| formula | symmetry | case | observed | method | remark | result |
|---|---|---|---|---|---|---|
| Li2SbNbO6 | R3 | - | - | DFT (PBE) | - | volume 10.7 Å³/atom |
| PbSnZr2O6 | P4/mmm | - | - | DFT-LDA | - | volume 13.9 Å³/atom |
| YSc₃AlN₅ | #44 | biaxially strained by +2.4% in the (010) plane | - | MACE-MPA-0 (machine-learned potential) | - | energy relative to the unstrained cell 15.89 meV/atom; mean in-plane stress, positive in tension 8.694 GPa |
| ordered Ba₀.₅Ca₀.₅MnO₃ | #187 | lattice fixed to that of BaSrMn₂O₆ | - | r2SCAN meta-GGA | - | net moment 0.60 μB/atom |
| Ga₃Al₃Sb₄As₂ | #25 | - | - | DFT-LDA | doubtful: the gap is so narrow that the bands may be crossed or inverted | theoretical band gap 0.11 eV |
| LuV₄Fe₂Si₆ | #71 | - | - | DFT (PBE) | - | lattice constant a 5.133 Å; lattice constant b 8.091 Å; lattice constant c 8.699 Å |
| tetragonal barium metatitanate | - | - | band gap 3.3 eV (tetragonal) | GW (G0W0 from PBE) | - | theoretical band gap 3.35 eV |
| CaPbNb2O6 | P4/mmm | - | - | DFT (PBEsol) | - | density 6.811 g/cm³; mean distance to the nearest neighbour 2.158 Å; lattice constant a 4.005 Å; lattice constant c 8.043 Å |
| Fe₃RhN | #221 | biaxially strained by -0.8% in the (111) plane | unstrained Fe3RhN (Pm-3m): net moment 1.66 μB/atom (from the saturation magnetisation) | r2SCAN meta-GGA | - | net moment 1.94 μB/atom |
| ordered GeSe₀.₇₅Te₀.₂₅ | #6 | - | - | r2SCAN+rVV10 | - | volume 24.9 Å³/atom |
| Li₂TaVO₆ | #146 | uniaxial strain ∥ [0001]: +1% | - | MACE-MPA-0 (machine-learned potential) | - | volume 10.4 Å³/atom |
| Bi₂OTeCl₂ | #115 | - | - | DFT (PBEsol) | - | energy of formation -0.43 eV/atom |